Calculated properties

formula & space group & system & theory & remark & highest Γ-point phonon frequency [1/cm] & expt. \\
\hline
TlGaS2 & - & sheet, strained +2% along both in-plane axes & GGA-PBEsol & without LO-TO splitting & 296 & - \\
ordered PbZr0.5Ti0.5O3 & Pmm2, #25 & ε_biax = +0.5% in the (001) plane & MACE-MPA-0 (machine-learned potential) & without LO-TO splitting & 733 & - \\
4H-ZnS & - & ε_biax = +1.6% in the (0001) plane & PET-OMat-S+D3(BJ) (machine-learned potential) & without LO-TO splitting & 339 & unstrained ZnS (F-43m): highest zone-centre phonon = 276.9 cm⁻¹ (inelastic neutron scattering at room temperature) \\
ordered Al0.5In0.5N & R-3m, #166 & at the lattice parameters of ScInN2 & GGA-PBEsol & without LO-TO splitting & 498 & - \\
ordered Hg0.5Zn0.5S & P3m1, #156 & ε_biax = +1% in the (10-10) plane & PBE+D3(BJ) & without LO-TO splitting & 324 & - \\
SiGe & Ama2 & +1.6% uniaxial strain along [100] & r²SCAN & without LO-TO splitting & 472 & Si0.5Ge0.5 (diamond-type random alloy, Fd-3m): highest zone-centre phonon = 490 cm⁻¹ (film, 300 K, Raman scattering) \\
Na2LiF3 & P-3m1, #164 & ε_biax = +1% in the (0001) plane & PET-OMAD-S (machine-learned potential) & without LO-TO splitting & 483 & - \\
TaMoSe4 & P-6m2, #187 & ε_biax = +2% in the (0001) plane & PBE+D3(BJ) & without LO-TO splitting & 324 & - \\
ZrAlMo4N6 & P-3m1 & - & SevenNet-0 (machine-learned potential) & without LO-TO splitting & 782 & - \\
ordered PbHf0.5Ti0.5O3 & P4/mmm, #123 & - & GGA-PBEsol & without LO-TO splitting & 751 & - \\
AgPbLaTeO6 & F-43m, #216 & - & MACE-MPA-0 (machine-learned potential) & without LO-TO splitting & 665 & - \\
Mg2Bi & P6/mmm, #191 & - & GGA-PBEsol & without LO-TO splitting & 253 & - \\
PtCoGeSi & P21/m, #11 & - & PET-OMat-S (machine-learned potential) & without LO-TO splitting & 360 & - \\
Ca2SnZrO6 & Fm-3m, #225 & - & PET-MAD-S 1.6+D3(BJ) (machine-learned potential) & without LO-TO splitting & 894 & - \\
CuSbBr4 & P2/m, #10 & - & DFT-LDA & without LO-TO splitting & 195 & - \\
ordered Sb0.5P0.5AsAl & Imm2, #44 & - & PET-MAD-S 1.6 (machine-learned potential) & without LO-TO splitting & 379 & - \\
CaTi2Pb2 & P4/nmm, #129 & - & MACE-MPA-0 (machine-learned potential) & doubtful: it relaxed to a cell whose proportions differ from the given one's by over 8%; without LO-TO splitting & 193 & - \\
InGaAlSb3 & P3m1, #156 & - & GGA-PBE & without LO-TO splitting & 302 & - \\
LiPF6 & R-3, #148 & - & GGA-PBEsol & without LO-TO splitting & 799 & - \\
ordered Cs0.5Rb0.5Cl0.5I0.5 & P4mm, #99 & ε_biax = -1.2% in the (001) plane & GGA-PBEsol & without LO-TO splitting & 99 & - \\
La8O8STe3 & P4/mmm, #123 & - & MACE-MPA-0 (machine-learned potential) & without LO-TO splitting & 533 & - \\
zinc blende SnC & - & - & GGA-PBEsol & without LO-TO splitting & 556 & - \\
Ge5Si & Imm2, #44 & -3% strain applied along the [100] axis & Tersoff (force field) & without LO-TO splitting & 437 & - \\
CaC2-II & C2/c & - & GGA-PBE & without LO-TO splitting & 1875 & highest zone-centre phonon = 1874 cm⁻¹ (powder, Raman) \\